Computed values

## ordered Ge1.5Si1.5N4 (P-6, #174), carbon incorporated on the nitrogen sublattice (next to 3 Si), 1 in 16
mBJ results
remark: doubtful
calculated widest DOS gap near the Fermi level EF: 2.633 eV

## Al3GaMg2O8 (R-3m, #166), cobalt incorporated on the aluminum sublattice, 1 in 6
PBE results
calculated widest DOS gap near the Fermi level EF: 1.566 eV
calculated occupied-unoccupied gap: 1.566 eV

## Mg2ZnO3 (P-6m2), Au substituting for Mg (site 3 of 3), 1 in 16
HSE06@PBE results
remark: doubtful
calculated widest DOS gap near the Fermi level EF: 1.722 eV

## Zn3SnMg2S3Se3 (P31m, #157), antimony incorporated on the selenium sublattice, 1 in 9
HSE06 results
remark: doubtful: the step to a band edge, which was taken from another method's bands, may not hold here
calculated widest DOS gap near the Fermi level EF: 0.570 eV
calculated occupied-unoccupied gap: 0.570 eV

## Ge3N4 (P31c), O substituting for N (site 4 of 4), 1 in 16
PBEsol results
calculated widest DOS gap near the Fermi level EF: 1.619 eV
calculated occupied-unoccupied gap: 0.000 eV

## PtSSe, neutral selenium vacancy defect in a sheet, 36-atom cell
GFN1-xTB (tight binding) results
calculated widest DOS gap near the Fermi level EF: 0.729 eV
calculated occupied-unoccupied gap: 0.729 eV

## MoSeTe (P-6m2)
HSEsol results
calculated widest DOS gap near the Fermi level EF: 0.785 eV
calculated occupied-unoccupied gap: 0.785 eV

## PtK2F6 (P-3m1, #164), oxygen incorporated on the fluorine sublattice, 5.56% O
HSE06@PBE results
remark: doubtful
calculated widest DOS gap near the Fermi level EF: 2.460 eV

## SnGe9Si2 (P3m1, #156), neutral germanium on the silicon site (site 1 of 2), 36-atom cell
PBE0 results
remark: doubtful
calculated widest DOS gap near the Fermi level EF: 0.583 eV
calculated occupied-unoccupied gap: 0.583 eV

## MgZnSiO4 (Imma), neutral Si vacancy, 28-atom cell
HSE06+D3(BJ) results
calculated widest DOS gap near the Fermi level EF: 2.494 eV
calculated occupied-unoccupied gap: 0.000 eV
total spin moment per cell: 4 Bohr magnetons
largest local spin magnetic moment μ_spin: 0.434 Bohr magnetons

## Mg2SnSiN4 (I-4)
r²SCAN results
calculated widest DOS gap near the Fermi level EF: 2.784 eV
calculated occupied-unoccupied gap: 2.784 eV

## MgZnW2O8 (P2), V substituting for W (site 2 of 2), 1 in 4
PBE results
calculated widest DOS gap near the Fermi level EF: 2.539 eV
calculated occupied-unoccupied gap: 0.000 eV

## willemite-II Si3N4, carbon incorporated on the nitrogen sublattice, 1 in 16
PBE0@PBE results
remark: doubtful
calculated widest DOS gap near the Fermi level EF: 2.977 eV
experimental value: undoped Si3N4 (amorphous): band gap = 5.0 eV (298 K)

## wurtzite BeO (P63mc)
HSE06@PBE results
calculated widest DOS gap near the Fermi level EF: 9.515 eV
calculated occupied-unoccupied gap: 9.515 eV
experimental value: band gap = 10.6 eV (wurtzite)

## Mg8S4Se3Te (P3m1, #156), neutral tellurium self-interstitial, 48-atom cell
HSE06@PBE results
calculated widest DOS gap near the Fermi level EF: 2.438 eV
calculated occupied-unoccupied gap: 2.438 eV

## zinc-blende CdSe (F-43m, #216), neutral selenium vacancy defect, 32-atom cell
PBEsol results
calculated widest DOS gap near the Fermi level EF: 1.396 eV
calculated occupied-unoccupied gap: 1.396 eV
experimental value: undoped CdSe (sphalerite, F-43m): band gap = 1.7 eV (300 K, direct)